{"compound": "Ba2SnPbO6", "space_group": "P4/mmm", "system": "-3% biaxial strain in the (100) plane", "method": "PBE+D3(BJ)", "remark": "doubtful", "density of states within about 0.2 eV of the Fermi level [states/eV per atom]": 0.013}
{"compound": "ordered Ta0.5Nb0.5MoP2", "space_group": "Amm2", "system": "+1.5% biaxial strain parallel to (001)", "method": "r²SCAN", "density of states within about 0.2 eV of the Fermi level [states/eV per atom]": 0.474, "energy relative to the unstrained cell [meV/atom]": 9.148, "mean in-plane stress, positive in tension [GPa]": 6.333}
{"compound": "InAl2Sb3 (indium aluminum antimonide)", "space_group": "P3m1", "method": "PBE", "volume [Å³/atom]": 32.3}
{"compound": "Ga2AlP2As", "space_group": "P3m1", "system": "uniaxially strained by +2% along [1-100]", "method": "GW (G0W0 from PBE)", "calculated band gap [eV]": 1.91}
{"compound": "CuPt-ordered Al0.5Ga0.5As", "space_group": "R3m", "method": "PBE", "bulk modulus [GPa]": 64}
{"compound": "ferroelectric LiTaO3", "space_group": "R3c", "system": "+1.5% biaxial strain in the (0001) plane", "method": "PBEsol", "volume [Å³/atom]": 10.7, "measured": "unstrained LiTaO3 (R3c): volume 10.56 Å³/atom (diffraction)"}
{"compound": "Zn2SSe", "space_group": "P3m1", "method": "SevenNet-0 (machine-learned potential)", "volume [Å³/atom]": 21.9}
{"compound": "ordered W0.5Mo0.5Al5", "space_group": "P312", "method": "PET-MAD-S 1.6 (machine-learned potential)", "shear modulus (Hill average) [GPa]": 88.42, "Young's modulus (Hill average) [GPa]": 215.4, "elastic constant C11 [GPa]": 235.9, "elastic constant C12 [GPa]": 79.42, "elastic constant C13 [GPa]": 61.59, "elastic constant C33 [GPa]": 270.8}
{"compound": "ilmenite-type manganese metagermanate", "space_group": "R-3", "system": "uniaxially strained by -2% along [0001]", "method": "PBEsol", "electron effective mass [m_e]": 0.31}
{"compound": "ScNbN2I2", "space_group": "P-6m2", "system": "-1.5% uniaxial strain along [0001]", "method": "PBE", "calculated band gap [eV]": 0.00}
{"compound": "Y2Sc2InN5", "space_group": "R3m", "method": "RPBE", "calculated band gap [eV]": 0.62}
{"compound": "AgAu7O4 (silver gold oxide)", "space_group": "P2/m", "method": "PBEsol", "hole mass (harmonic mean over directions) [m_e]": 0.284}